hybrid DFT (HSE06) run on Al2TeSSe (No. 9) finished: average nearest-neighbor distance around Al (CN = 4) = 2.445 angstrom
BEEF-vdW run on UAsSe (No. 129) finished: total magnetic moment per atom = 0.8 μB/atom; vs measured: saturation moment per atom 0.43 μB (4.2 K, spontaneous moment from easy-axis magnetisation)
PET-OMat-S (machine-learned potential) run on TiRhCu2Ni2 (Imm2), 1 + 1 superlattice finished: bulk modulus K = 185 GPa
DFT (r2SCAN) run on Al2NbVO8 (No. 51), (2+2) SL finished: atomic volume = 12 Å3/atom